Computed values

Compound, Space group, Case, measured, Functional, Remark, Result
ordered Ta₀.₂₅Nb₀.₇₅VO₅, "Pm, No. 6", -, -, PBE+U, -, formation energy -2.76 eV/atom
γ-Ni, -, -, "C12 = 152 GPa (single crystal, 298 K), C44 = 123.5 GPa (fcc, single crystal, 300 K, adiabatic), ordered moment = 0.62 μB (for Ni, neutron scattering), Poisson's ratio = 0.31 (polycrystal, 295 K), longitudinal speed of sound = 6.04 km/s (polycrystal, 295 K), transverse speed of sound = 3 km/s (polycrystal, 295 K)", r2SCAN, -, elastic constant C12 173.7 GPa; elastic constant C44 147.8 GPa; largest spin moment on one atom 0.797 μB; Poisson's ratio (Hill average) 0.287; longitudinal speed of sound in a polycrystal 6.282 km/s; transverse speed of sound in a polycrystal 3.433 km/s
ordered Ga₀.₂₅In₀.₂₅Al₀.₅N, "P2/m, No. 10", -, -, GW (G0W0 from PBE), -, calculated band gap 2.43 eV
CrNbS2Se2, P2/m, +1.2% uniaxial strain along [010], -, rev-vdW-DF2, -, magnetic moment 0.42 μB/atom
Mg₆Zn₂CN, "P4/mmm, No. 123", +1.6% biaxial strain in the (100) plane, -, PBE, -, lattice constant c 8.850 Å; density 2.984 g/cm³; mean distance to the nearest neighbour 2.347 Å; shortest distance from N to its first shell of neighbours 2.152 Å; longest distance from N to its first shell of neighbours 2.210 Å; strain normal to the (100) plane -1.043 %
ordered CdSe₀.₂₅S₀.₂₅Te₀.₅, "Pm, No. 6", -, -, PET-OMat-S (machine-learned potential), -, volume 32.0 Å³/atom
Hg₆S₃Se₂Te, "Cm, No. 8", -, -, PBE, doubtful: it includes the strain energy of another functional's geometry, formation energy -0.17 eV/atom
ordered W₀.₇₅Mo₀.₂₅B₂, "P3m1, No. 156", -, -, LDA, -, density of states within about 0.4 eV of the Fermi level 0.281 states/eV per atom